DFT results

HfNbSSeTe₂ (space group #156), (2,2) superlattice by LAK (remark: doubtful: it includes the strain energy of another functional's geometry) → enthalpy of formation -0.94 eV atom⁻¹
As₂CoMo (space group #194) by DFT (LDA) (remark: doubtful: it includes the strain energy of another functional's geometry) → enthalpy of formation -0.36 eV atom⁻¹
InMg₂Nb₂Ti (space group #38), (1,1) superlattice by DFT-PBEsol → enthalpy of formation 0.18 eV atom⁻¹
Cs₂NiRhS₄ (space group #10), (1,1) superlattice by SOGGA (remark: doubtful: it includes the strain energy of another functional's geometry) → enthalpy of formation -0.61 eV atom⁻¹
Al₂Cu₃Hf₂Ni (space group #156) by PET-OMat-S (machine-learned potential) → enthalpy of formation -0.41 eV atom⁻¹
Mo₃Ta (space group #71) by PET-OMAD-S (machine-learned potential) → enthalpy of formation -0.11 eV atom⁻¹
ordered Nb₂Te₂Se₀.₅S₀.₅ (space group #10), (2,2) superlattice by DFT-r2SCAN → enthalpy of formation -0.73 eV atom⁻¹
PtV₅ (space group #65) by r²SCAN+SOC (remark: doubtful: it includes the strain energy of another functional's geometry) → enthalpy of formation -0.33 eV atom⁻¹
ordered Sr₀.₅Ca₀.₅Mg₂InO (space group #123), (1,1) superlattice by DFT-PBEsol → enthalpy of formation -1.10 eV atom⁻¹
ordered Cs₀.₅Na₀.₅ZnAs₀.₅P₀.₅ (space group #6), (2,2) superlattice by DFT-r2SCAN → enthalpy of formation -0.50 eV atom⁻¹
B2 PtAl (space group Pm-3m) by DFT (LDA) (remark: doubtful: it includes the strain energy of another functional's geometry) → enthalpy of formation -0.97 eV atom⁻¹ [measured: PtAl (P213): formation enthalpy -199.9 kJ/mol, or -1.036 eV/atom (quoted from the de Boer and Pretorius compilations)]
ordered W₀.₅Mo₀.₅Rh (space group #123) by WC (remark: doubtful: it includes the strain energy of another functional's geometry) → enthalpy of formation -0.18 eV atom⁻¹
CsBaSb (space group P63/mmc) by vdW-DF-C09 → enthalpy of formation -1.02 eV atom⁻¹
Ti6AlSn (space group P-6m2), 1 + 1 superlattice by BEEF-vdW (remark: doubtful: it includes the strain energy of another functional's geometry) → enthalpy of formation -0.27 eV atom⁻¹
Au₃Pt (space group #166) by PET-OMAD-S (machine-learned potential) → enthalpy of formation 0.02 eV atom⁻¹
Pb2Cd2S3Se (space group R3m) by MACE-MPA-0 (machine-learned potential) → enthalpy of formation -0.52 eV atom⁻¹